| compound | symmetry | case | functional | remark | result | lab value |
|---|---|---|---|---|---|---|
| WMoRh2 | P4/mmm | - | PBEsol | - | mean density of states in a window of roughly ±0.2 eV centred on E_F 0.479 states/eV per atom; average Fermi velocity 7.146 10⁵ m/s; Voigt–Reuss–Hill shear modulus 167.6 GPa; aggregate Young's modulus Y (VRH) 426.1 GPa; C11 625.5 GPa; C12 99.99 GPa | - |
| C54 titanium digermanide | Fddd | uniaxially strained by -1.5% along [001], zero transverse strain | r2SCAN | - | mean nearest-neighbor separation 2.588 Å; smallest first-neighbour distance of titanium 2.588 Å; longest center-to-vertex distance in the Ti coordination polyhedron 2.915 Å | - |
| KRb3Cl4F4 | Amm2 | - | r²SCAN+D3(BJ)-ATM | doubtful: it includes the strain energy of another functional's geometry | formation energy per atom -2.05 eV/atom | - |
| Ag2Na3H5 | C2/m | - | PBEsol | doubtful | m_h* (harmonic average over directions) 0.786 m_0 | - |
| PbZn4SSe4 | R3m | - | AM05 | - | formation energy per atom -0.50 eV/atom | - |
| Ca2AgZn | P4/mmm | - | PBEsol | doubtful | average Fermi velocity 4.997 10⁵ m/s | - |
| Mg2Hg2TeSe3 | Fmm2 | - | r2SCAN | - | average volume per atom 29.4 A^3/atom | - |
| Au2CdZn | P4/mmm | - | r2SCAN | - | volumetric mass density 13.82 g/cm^3; mean nearest-neighbor separation 2.765 Å; cell parameter a 3.146 Å; c-axis length 6.941 Å; average distance from the Cd site to its 12 nearest neighbors 3.013 Å | - |
| Y2Sc2AlN5 | R3m | uniaxially strained by -1% along [1-100] | PET-OMAD-S+D3(BJ) (machine-learned potential) | without LO-TO splitting | highest Γ-point phonon frequency 669 cm⁻¹ | - |
| V4Ni | C2/m | -1.5% biaxial strain in the (001) plane | r2SCAN | - | mean density of states in a window of roughly ±0.2 eV centred on E_F 1.145 states/eV per atom; E(ε) − E(0) 5.112 meV atom⁻¹; mean in-plane stress σ_∥ (positive = tensile) -3.991 GPa | - |
| LiAgIn2S4 | I-4 | - | r²SCAN+D3(BJ)-ATM | - | static dielectric constant ε_0 8.4 | - |
| Na2MnSnBr6 | R3 | - | PBEsol | - | maximum local spin moment 4.436 μB | - |
| Hg4SSe2Te | R3m | - | r2SCAN | - | volumetric mass density 7.730 g/cm^3; mean nearest-neighbor separation 2.656 Å; cell parameter a 4.394 Å; c-axis length 43.16 Å; average distance from the Hg site to its 4 nearest neighbors 2.696 Å | - |
| MgCd2S2Te | P3m1 | under biaxial strain of +4.5% in the (0001) plane, other dimensions fixed | HSE06 | without LO-TO splitting | highest Γ-point phonon frequency 287 cm⁻¹ | - |
| CdZnSSe | R3m | uniaxially strained by -4.5% along [0001], zero transverse strain | PBEsol | - | calculated band gap E_g 0.73 eV | Cd0.5Zn0.5S0.5Se0.5 (wurtzite, P63mc): band gap = 2.43 eV (film, 300 K, optical transmission) |
| Ti2Sn | P63/mmc | pressurized to 4 GPa | r2SCAN | - | lowest zone-centre optic mode frequency (negative when imaginary) 78.79 cm⁻¹ | - |